Simulation summary

| Compound | Symmetry | Case | Theory | Result | experimental value |
|---|---|---|---|---|---|
| BaLi | Pm-3m | - | PET-OMAD-S (machine-learned potential) | arithmetic mean of the Voigt and Reuss shear moduli 6.31 GPa; isotropic Young's modulus in the Voigt–Reuss–Hill (VRH) scheme 15.53 GPa; frequency of the highest optical mode at Γ in the computed cell 216.5 cm-1; ΔE_mix vs. Im-3m Ba and Im-3m Li 40.30 meV atom⁻¹; VRH Poisson's ratio 0.232; longitudinal wave speed cL in a polycrystal 2.472 km/s | - |
| rock-salt cadmium sulfide | - | - | DFT (PBEsol) | arithmetic mean of the Voigt and Reuss shear moduli 37.65 GPa; isotropic Young's modulus in the Voigt–Reuss–Hill (VRH) scheme 98.34 GPa; total energy per atom referenced to the zinc-blende (B3) structure 82.64 meV atom⁻¹; VRH Poisson's ratio 0.306; longitudinal wave speed cL in a polycrystal 4.707 km/s; aggregate shear-wave velocity VS 2.489 km/s | CdS (P63mc): Young's modulus = 42 GPa, longitudinal speed of sound = 4.25 km/s (single crystal, low temperature, resonant Brillouin scattering); CdS (hexagonal, P63mc): shear modulus = 15 GPa (293 K, polycrystal average from single-crystal data), Poisson's ratio = 0.38 (polycrystal, 293 K); CdS (wurtzite, P63mc): transverse speed of sound = 1.84 km/s |
| ordered AlAs0.5Sb0.5 | P-4m2 | (001) in-plane biaxial strain of -1% | DFT (PBEsol) | arithmetic mean of the Voigt and Reuss shear moduli 33.60 GPa; isotropic Young's modulus in the Voigt–Reuss–Hill (VRH) scheme 85.88 GPa; C11 117.3 GPa; C12 27.38 GPa; C13 48.02 GPa | - |
| ordered Sc0.5In0.5N | P3m1 | - | PET-OMat-S (machine-learned potential) | arithmetic mean of the Voigt and Reuss shear moduli 45.17 GPa; isotropic Young's modulus in the Voigt–Reuss–Hill (VRH) scheme 120.6 GPa; C11 201.1 GPa; C12 102.8 GPa; C13 100.5 GPa; C33 126.2 GPa | - |
| NaCl-type calcium selenide | - | (001) in-plane biaxial strain of +1.2% | DFT (PBEsol) | arithmetic mean of the Voigt and Reuss shear moduli 33.46 GPa; isotropic Young's modulus in the Voigt–Reuss–Hill (VRH) scheme 81.50 GPa; E(ε) − E(0) 2.496 meV atom⁻¹; average in-plane stress (σxx + σyy)/2 (tensile > 0) 1.486 GPa; VRH Poisson's ratio 0.218 | - |
| T2-MgAl2C2 | - | uniaxially strained by +2% along [11-20] | DFT (PBEsol) | arithmetic mean of the Voigt and Reuss shear moduli 92.44 GPa; isotropic Young's modulus in the Voigt–Reuss–Hill (VRH) scheme 224.9 GPa; E(ε) − E(0) 3.373 meV atom⁻¹; uniaxial tensile stress (negative in compression) 4.840 GPa; VRH Poisson's ratio 0.216 | - |
| rutile iridium oxide | - | - | PET-OMAD-S (machine-learned potential) | arithmetic mean of the Voigt and Reuss shear moduli 100.5 GPa; isotropic Young's modulus in the Voigt–Reuss–Hill (VRH) scheme 270.1 GPa; C11 322.5 GPa; C12 275.3 GPa; C13 202.6 GPa; C33 624.3 GPa | - |
| β-lead fluoride | - | under an applied pressure of 10 GPa | DFT (PBEsol) | arithmetic mean of the Voigt and Reuss shear moduli 22.49 GPa; isotropic Young's modulus in the Voigt–Reuss–Hill (VRH) scheme 63.55 GPa; C11 153.3 GPa; C12 106.1 GPa; C44 21.76 GPa | PbF2 (cubic, Fm-3m) at ambient pressure: C11 = 88.8 GPa (single crystal, 300 K), C12 = 47.2 GPa (single crystal, 300 K); PbF2 (fluorite, Fm-3m) at ambient pressure: shear modulus = 22.97 GPa (single crystal, 300 K, Hill average of single-crystal constants, ultrasonic pulse), C44 = 24.54 GPa (single crystal); PbF2 (β, Fm-3m) at ambient pressure: Young's modulus = 60.6 GPa |
| pyrite-type platinum dibismuthide | - | - | DFT (PBEsol) | arithmetic mean of the Voigt and Reuss shear moduli 30.11 GPa; isotropic Young's modulus in the Voigt–Reuss–Hill (VRH) scheme 81.72 GPa; C11 155.4 GPa; C12 65.47 GPa; C44 22.90 GPa; VRH Poisson's ratio 0.357 | - |
| RuAl2 | Fddd | - | DFT (PBEsol) | arithmetic mean of the Voigt and Reuss shear moduli 109.9 GPa; isotropic Young's modulus in the Voigt–Reuss–Hill (VRH) scheme 274.0 GPa; VRH Poisson's ratio 0.246; longitudinal wave speed cL in a polycrystal 7.221 km/s; aggregate shear-wave velocity VS 4.190 km/s; θD from elastic constants 578.5 K | Debye temperature = 520 K (orthorhombic TiSi2 type, ceramic, from elastic constants, ultrasonic pulse echo) |
| SnAl2C2 | P-3m1 | - | SevenNet-l3i5 (machine-learned potential) | arithmetic mean of the Voigt and Reuss shear moduli 26.97 GPa; isotropic Young's modulus in the Voigt–Reuss–Hill (VRH) scheme 74.14 GPa; C11 239.3 GPa; C12 74.81 GPa; C13 33.55 GPa; C33 155.3 GPa | - |
| ordered PbTe0.75S0.25 | Pm-3m | - | DFT (PBEsol) | arithmetic mean of the Voigt and Reuss shear moduli 27.75 GPa; isotropic Young's modulus in the Voigt–Reuss–Hill (VRH) scheme 69.85 GPa; frequency of the highest optical mode at Γ in the computed cell 95.84 cm-1; VRH Poisson's ratio 0.259; longitudinal wave speed cL in a polycrystal 3.228 km/s; aggregate shear-wave velocity VS 1.842 km/s | - |
| IrRhAl2 | P4/mmm | 1:1 superlattice | PET-OMat-S (machine-learned potential) | arithmetic mean of the Voigt and Reuss shear moduli 100.0 GPa; isotropic Young's modulus in the Voigt–Reuss–Hill (VRH) scheme 258.6 GPa; VRH Poisson's ratio 0.293; longitudinal wave speed cL in a polycrystal 5.658 km/s; aggregate shear-wave velocity VS 3.063 km/s; θD from elastic constants 426.4 K | - |
| TiMoAlC | P63mc | - | MACE-MPA-0 (machine-learned potential) | arithmetic mean of the Voigt and Reuss shear moduli 105.9 GPa; isotropic Young's modulus in the Voigt–Reuss–Hill (VRH) scheme 269.2 GPa; C11 337.4 GPa; C12 138.7 GPa; C13 120.9 GPa; C33 329.3 GPa | - |
| ordered PtTe0.25S0.75 | I-42m | - | PET-OMAD-S (machine-learned potential) | arithmetic mean of the Voigt and Reuss shear moduli 20.18 GPa; isotropic Young's modulus in the Voigt–Reuss–Hill (VRH) scheme 57.17 GPa; frequency of the highest optical mode at Γ in the computed cell 410.0 cm-1; VRH Poisson's ratio 0.416 | - |
| orthorhombic silicon disulfide | - | uniaxially strained by +2.4% along [100] | PBE+D3(BJ) | arithmetic mean of the Voigt and Reuss shear moduli 8.01 GPa; isotropic Young's modulus in the Voigt–Reuss–Hill (VRH) scheme 20.75 GPa; E(ε) − E(0) 0.165 meV atom⁻¹; uniaxial tensile stress (negative in compression) 0.141 GPa; VRH Poisson's ratio 0.295 | - |
| Ca2AsCl | R-3m | - | PET-OMAD-S (machine-learned potential) | arithmetic mean of the Voigt and Reuss shear moduli 24.53 GPa; isotropic Young's modulus in the Voigt–Reuss–Hill (VRH) scheme 59.83 GPa; C11 73.58 GPa; C12 26.71 GPa; C13 15.11 GPa; C33 62.24 GPa | - |
| Rb3AgCl4 | Pm-3m | - | PET-OMAD-S (machine-learned potential) | arithmetic mean of the Voigt and Reuss shear moduli 9.53 GPa; isotropic Young's modulus in the Voigt–Reuss–Hill (VRH) scheme 24.60 GPa; frequency of the highest optical mode at Γ in the computed cell 167.5 cm-1; VRH Poisson's ratio 0.291; longitudinal wave speed cL in a polycrystal 3.082 km/s; aggregate shear-wave velocity VS 1.674 km/s | - |
| dolomite-type CaB2SnO6 | - | - | PET-OMAD-S (machine-learned potential) | arithmetic mean of the Voigt and Reuss shear moduli 60.14 GPa; isotropic Young's modulus in the Voigt–Reuss–Hill (VRH) scheme 154.9 GPa; C11 257.2 GPa; C12 93.16 GPa; C13 75.14 GPa; C33 143.2 GPa | - |
| antifluorite potassium selenide | Fm-3m | - | DFT (PBEsol) | arithmetic mean of the Voigt and Reuss shear moduli 8.83 GPa; isotropic Young's modulus in the Voigt–Reuss–Hill (VRH) scheme 22.77 GPa; C11 31.43 GPa; C12 11.38 GPa; C44 8.11 GPa; frequency of the highest optical mode at Γ in the computed cell 154.3 cm-1 | - |
| Si7Ge | P-43m | - | DFT (PBE) | arithmetic mean of the Voigt and Reuss shear moduli 60.70 GPa; isotropic Young's modulus in the Voigt–Reuss–Hill (VRH) scheme 147.2 GPa; frequency of the highest optical mode at Γ in the computed cell 489.8 cm-1; ΔE_mix vs. Fd-3m Ge and Fd-3m Si 10.60 meV atom⁻¹; VRH Poisson's ratio 0.212; empirical Vickers hardness estimate 9.165 GPa | - |
| copper | Fm-3m | - | EAM (force field) | arithmetic mean of the Voigt and Reuss shear moduli 46.32 GPa; isotropic Young's modulus in the Voigt–Reuss–Hill (VRH) scheme 125.1 GPa; C11 167.7 GPa; C12 124.7 GPa; C44 77.00 GPa; VRH Poisson's ratio 0.350 | shear modulus = 46 GPa (99.90% pure), Young's modulus = 117 GPa (hard temper), C11 = 168 GPa (fcc, single crystal, 298 K), C12 = 123 GPa (fcc, single crystal, 298 K), C44 = 75.3 GPa (cubic, single crystal, 298 K, adiabatic), Poisson's ratio = 0.35 (fcc, 293 K) |
| magnesium germanium nitride | R3m | (0001) in-plane biaxial strain of +0.75% | DFT (PBEsol) | arithmetic mean of the Voigt and Reuss shear moduli 69.10 GPa; isotropic Young's modulus in the Voigt–Reuss–Hill (VRH) scheme 176.4 GPa; C11 247.3 GPa; C12 86.53 GPa; C13 56.43 GPa | - |
| ordered Cs0.75K0.25Br | Pm-3m | - | DFT (PBE) | arithmetic mean of the Voigt and Reuss shear moduli 5.50 GPa; isotropic Young's modulus in the Voigt–Reuss–Hill (VRH) scheme 14.15 GPa; frequency of the highest optical mode at Γ in the computed cell 79.94 cm-1; ΔE_mix vs. Fm-3m KBr and Fm-3m CsBr 21.69 meV atom⁻¹; VRH Poisson's ratio 0.285; longitudinal wave speed cL in a polycrystal 2.362 km/s | - |
| Ga2AlNAs2 | I-4m2 | - | DFT (PBEsol) | arithmetic mean of the Voigt and Reuss shear moduli 46.53 GPa; isotropic Young's modulus in the Voigt–Reuss–Hill (VRH) scheme 119.2 GPa; C11 164.7 GPa; C12 42.11 GPa; C13 67.57 GPa; C33 131.7 GPa | - |
| B1 sodium chloride | - | - | DFT-LDA | arithmetic mean of the Voigt and Reuss shear moduli 17.98 GPa; isotropic Young's modulus in the Voigt–Reuss–Hill (VRH) scheme 45.56 GPa; C11 71.49 GPa; C12 13.16 GPa; C44 12.87 GPa | shear modulus = 14.5 GPa (rock salt, 300 K, Hill average of measured single-crystal elastic constants, Brillouin scattering), Young's modulus = 40.1 GPa, C11 = 49 GPa (rock salt), C12 = 12.6 GPa (NaCl structure, 298 K, adiabatic), C44 = 12.8 GPa (B1 rocksalt, 300 K, earlier experiment) |
| BaMg2Sb2 | P-3m1 | - | PET-OMAD-S (machine-learned potential) | arithmetic mean of the Voigt and Reuss shear moduli 23.49 GPa; isotropic Young's modulus in the Voigt–Reuss–Hill (VRH) scheme 58.18 GPa; C11 68.53 GPa; C12 21.26 GPa; C13 23.08 GPa; C33 61.92 GPa | - |
| L10 PtZn | - | - | PET-OMAD-S (machine-learned potential) | arithmetic mean of the Voigt and Reuss shear moduli 67.15 GPa; isotropic Young's modulus in the Voigt–Reuss–Hill (VRH) scheme 179.9 GPa; C11 301.6 GPa; C12 113.5 GPa; C13 155.9 GPa; C33 230.5 GPa | - |
| zinc-blende indium phosphide | - | (111) in-plane biaxial strain of +1.5% | DFT (PBEsol) | arithmetic mean of the Voigt and Reuss shear moduli 31.85 GPa; isotropic Young's modulus in the Voigt–Reuss–Hill (VRH) scheme 81.21 GPa; E(ε) − E(0) 4.817 meV atom⁻¹; average in-plane stress (σxx + σyy)/2 (tensile > 0) 1.983 GPa; VRH Poisson's ratio 0.275 | InP (zincblende, F-43m): Poisson's ratio = 0.369 (300 K, stress and strain within {111} plane; derived from measured elastic constants, ultrasonic wave velocity); unstrained InP (F-43m): shear modulus = 34 GPa, Young's modulus = 89 GPa |
| Na4HCl3 | Pm-3m | - | DFT (PBEsol) | arithmetic mean of the Voigt and Reuss shear moduli 15.54 GPa; isotropic Young's modulus in the Voigt–Reuss–Hill (VRH) scheme 38.58 GPa; frequency of the highest optical mode at Γ in the computed cell 438.9 cm-1; VRH Poisson's ratio 0.241; longitudinal wave speed cL in a polycrystal 4.790 km/s; aggregate shear-wave velocity VS 2.797 km/s | - |
| VNbCN | P3m1 | - | SevenNet-l3i5 (machine-learned potential) | arithmetic mean of the Voigt and Reuss shear moduli 102.1 GPa; isotropic Young's modulus in the Voigt–Reuss–Hill (VRH) scheme 277.2 GPa; C11 454.0 GPa; C12 255.6 GPa; C13 238.5 GPa; C33 542.8 GPa | - |
| fluorite-type barium chloride | - | - | PBE+D3(BJ) | arithmetic mean of the Voigt and Reuss shear moduli 12.33 GPa; isotropic Young's modulus in the Voigt–Reuss–Hill (VRH) scheme 32.75 GPa; C11 54.27 GPa; C12 20.53 GPa; C44 9.97 GPa | - |